First-principles data

GGA-PBEsol gives a Bi_Si center (site 1 of 2) in GeN8Si5 (I-4) (1/10 substitution) (remark: doubtful) a substitutional energy of 6.1 eV.

mBJ gives a Va_Ge⁰ center in GeN4Si2 (P2_1/m) (simulation box of 28 atoms) (remark: doubtful) a calculated largest energy gap near the Fermi level of 1.849 eV.

r2SCAN meta-GGA gives a P_S center (site 1 of 5) in Nb2S5Se3W2 (P3m1) (1/15 substitution) a density of states within about 0.4 eV of the Fermi energy of 0.355 states/eV per atom.

HSE06@PBE predicts that a (0 0 1)-oriented surface of Ag2BaSe4Sn (I222) (8.6 Å thin film) has an electron affinity (EA) of 4.0 eV.

HSEsol gives a (11-20)-oriented surface of GeSi2Sn (P3m1) (H-terminated 8.2 Å slab) a valence band maximum below the vacuum level of 5.1 eV.

TPSS gives a F_O center (next to 1 Hf and 2 Ti) in hafnium titanate (I-4m2) (1/20 substitution) (remark: doubtful) a total spin moment m_s of the cell of 0.110 Bohr magnetons and a maximum atom-resolved spin moment of 0.032 Bohr magnetons.

GGA-PBEsol predicts that a (0 1 0)-oriented surface of AgInSn (Amm2) (8.7 Å thin film) has a surface energy per unit area of 0.6 J/m2.

GGA-PBE gives VFeCoSi (F-43m) an average volume per atom of 11 Å³/atom.

r2SCAN meta-GGA predicts that a Va_Si⁰ center (site 3 of 4) in Ge3Si5 (Amm2) (biaxial ε_∥ = +1% in (100) ({110} in cubic indices), 32 atoms/cell, Ge-rich chemical potentials) (remark: doubtful: it includes the strain energy of another functional's geometry) has an E_form of 3.4 eV.

GGA-PBEsol gives a (11-20)-oriented surface of AuCu3 (R-3m) (4.0 Å thin film) (remark: doubtful: the k-mesh, or the interpolation on it, may be too coarse) a density of states within about 0.2 eV of the Fermi energy of 0.303 states/eV per atom.

GGA-PBEsol predicts that Ge4O16Si2SnZr (Cm) has an average volume per atom of 10 Å³/atom.

DFT-LDA predicts that a (1 0 0)-oriented surface of Ni2Si2Y (I4/mmm) (4.0 Å thin film) has a work function of 4.4 eV.

GGA-PBE predicts that a Va_Ge⁰ center (site 4 of 4) in Ge2Si5 (Cm) (42-atom cell, Si-rich growth conditions) (remark: doubtful: it includes the strain energy of another functional's geometry) has an E_form of 2.9 eV.

MACE-MPA-0+D3(BJ) (machine-learned potential) predicts that a (10-10)-oriented surface of wurtzite indium mononitride (15.3 Å thin film) has a surface energy per unit area of 1.6 J/m2.

GGA-PBE predicts that a (1 0 1)-oriented surface of thallium gallium ditelluride (I4/mcm) (10.5 Å thin film) has an electron affinity (EA) of 4.1 eV.

r2SCAN meta-GGA predicts that FeNi (R-3m) has a density of states within about 0.2 eV of the Fermi energy of 0.828 states/eV per atom, an average band velocity magnitude at E_F of 3.913 10⁵ m/s, a spin polarization around the Fermi energy of -67.30 % and a maximum atom-resolved spin moment of 2.842 Bohr magnetons. When FeNi (alloy, Fm-3m) is measured, the ordered moment is 2.6 μB (for Fe, neutron diffuse scattering).

PBE+D3(BJ) predicts that MoS3Se4TeW3 (Pm) (remark: doubtful) has an effective mass of electrons of 0.64 m₀.

r2SCAN meta-GGA predicts that an As_Se center in HfS2Se2Ti (P2/m) (25% As substitution) has a density of states within about 0.4 eV of the Fermi energy of 0.253 states/eV per atom.

DFT-LDA predicts that a Va_N⁰ center in MoN2V (P6_3/mmc) (simulation box of 32 atoms) has a mean outward relaxation of the nearest neighbours around the defect of 0.035 Å and a largest displacement of a host atom of 0.070 Å.

GGA-PBE predicts that a (1 1 1)-oriented surface of cobalt metal (Fd-3m) (13.2 Å thin film) has a work function of 5.0 eV. Experimentally, Co (hcp, P63/mmc) has a work function of 5 eV.

optB88-vdW gives a Va_O⁰ center (next to 2 Hf and 1 Nb) in Hf2NbO8Ti (Pmmm) (relative to the pure elements, supercell of 36 atoms) (remark: doubtful: it includes the strain energy of another functional's geometry) an E_form of 6.8 eV.

GGA-PBE predicts that the (10-10) surface of MoCrC2 (P-3m1) (7.3 Å film) (remark: doubtful: it includes the strain energy of another functional's geometry) has a surface energy per unit area of 2.1 J/m2.

GGA-PBE gives a Va_S⁰ center (site 2 of 2) in Pb5S4Se (C2/m) (simulation box of 30 atoms) (remark: doubtful: the k-points may have missed a band edge, or a crossing of bands) a calculated largest energy gap near the Fermi level of 0.636 eV.

GGA-PBE gives the (111) surface of Au (Fm-3m) (14.5 Å film) a work function of 5.2 eV. Measurements on it find a work function of 5.5 eV ((111) face, two-photon photoemission).

GGA-PBE predicts that a B_Si center (site 3 of 5) in Ge6Si5Sn (P3m1) (1/15 substitution) has a length of lattice vector a of 3.989 Å, a unit-cell parameter c of 19.74 Å, an average bond length at the dopant site (4 nearest neighbors) of 2.164 Å and a per-atom volume change ΔV/V_0 of -2.613 %.

GGA-PBE predicts that a (1 0 0)-oriented surface of costibite cobalt sulfoantimonide (9.0 Å thin film) has a surface energy per unit area of 1.0 J/m2.

r2SCAN+D3(BJ) gives a neutral Ga vacancy in In3GaTe2Se2 (P3m1) (32-atom cell) a mean outward relaxation of the nearest neighbours around the defect of -0.551 Å and a largest displacement of a host atom of 1.055 Å.

GGA-PBE gives a (11-20)-oriented surface of bismuth antimonide (R3m) (6.7 Å thin film) (remark: doubtful: it includes the strain energy of another functional's geometry) a surface energy per unit area of 0.4 J/m2.

revPBE gives a (1 1 1)-oriented surface of L12 Co3W (8.3 Å thin film) (remark: doubtful: it includes the strain energy of another functional's geometry) a surface energy per unit area of 2.7 J/m2.

SevenNet-0 (machine-learned potential) predicts that Co6Ir3Pd (Pm) has an average volume per atom of 13 Å³/atom.

GGA-PBEsol gives a Va_Si⁰ center in silicon(IV) oxide (Fddd) (simulation box of 36 atoms) (remark: doubtful) a maximum atom-resolved spin moment of 0.793 Bohr magnetons.

DFT-LDA predicts that a (1 1 1)-oriented surface of elemental rhodium (Fm-3m) (6.6 Å thin film) has a work function of 5.5 eV. As measured, it has a work function of 5.46 eV (single crystal, (111) face, recommended value from a review of measurements).